Simulation summary

According to PET-OMat-S (machine-learned potential), PbSn2Be2Te5 in I4mm has a formation energy of 0.0 eV/atom. At the r²SCAN level, Mn2 Pb1 S1 Te2 in Imm2 (remark: not the ground state) shows a formation energy of -0.5 eV/atom. According to r²SCAN, I1 Li1 Ni2 O6 in R3 has a formation energy of -1.1 eV/atom. At the r²SCAN level, Ni1 O6 Sr2 Ta1 in Fm-3m (ferromagnetically ordered) shows a formation energy of -2.8 eV/atom. At the rVV10 level, Mo2 Re1 Te6 in C2/m shows a formation energy of 0.0 eV/atom. At the TM level, Ir3RuO8 in Immm (remark: doubtful: it includes the strain energy of another functional's geometry) shows a formation energy of -0.9 eV/atom. According to SevenNet-0 (machine-learned potential), M-type GdTaO4 in C2/c has a formation energy of -3.3 eV/atom. At the PET-OMat-S (machine-learned potential) level, Ag2CdSiTe4 in I-4 shows a formation energy of -0.2 eV/atom. At the MACE-MPA-0 (machine-learned potential) level, Ba1 Li2 S3 Se1 Si1 in P1 shows a formation energy of -1.3 eV/atom. At the GGA-PBEsol level, La3 Pd8 Y3 in R3 shows a formation energy of -0.8 eV/atom. According to RPA@r2SCAN, PtCu3 in Pmm2 has a formation energy of -0.1 eV/atom. Experiment gives PtCu3 (Pm-3m) a formation enthalpy of -43.19 kJ/mol, or -0.1119 eV/atom (powder, direct synthesis calorimetry). According to BLYP, Au1 Cu3 Sn6 in R-3m (remark: doubtful: it includes the strain energy of another functional's geometry) has a formation energy of 0.1 eV/atom. At the GGA-PBEsol level, RhPt7 in Fm-3m shows a formation energy of 0.0 eV/atom. According to MS-PBEl, BaPdSn2 in Cmcm (remark: doubtful: it includes the strain energy of another functional's geometry) has a formation energy of -0.8 eV/atom. At the HSE level, La1 Y4 in Cmmm shows a formation energy of 0.0 eV/atom. According to PET-OMAD-S (machine-learned potential), HfRh in Pmma (remark: doubtful: it relaxed to a cell whose proportions differ from the given one's by over 8%) has a formation energy of -0.8 eV/atom. When HfRh (Pm-3m) is measured, the formation enthalpy is -191.6 kJ/mol (experimental value quoted from Topor and Kleppa). At the r²SCAN level, Li1 Nb1 O6 Sc2 in R3 shows a formation energy of -3.3 eV/atom. At the HSE level, Cr4 Mo1 Ta1 V2 in Pmmm shows a formation energy of 0.5 eV/atom. According to HSE, Al1 Cu2 Ti3 in P4/mmm has a formation energy of -0.1 eV/atom. According to HSE, Au1 Ca1 Cd1 La1 in F-43m (remark: doubtful: it includes the strain energy of another functional's geometry) has a formation energy of -0.6 eV/atom. At the LDA level, Al1 Cu1 Ga4 Te8 in P-42m (remark: doubtful: it includes the strain energy of another functional's geometry) shows a formation energy of -0.2 eV/atom. According to HSE, Ga2 Ni1 Ta1 in P4/mmm has a formation energy of -0.3 eV/atom. At the r²SCAN level, Ag3 Bi1 Se4 in I-42m shows a formation energy of -0.1 eV/atom. At the PET-OMat-S (machine-learned potential) level, Al2 B1 Ga1 N4 in Imm2 shows a formation energy of -0.7 eV/atom.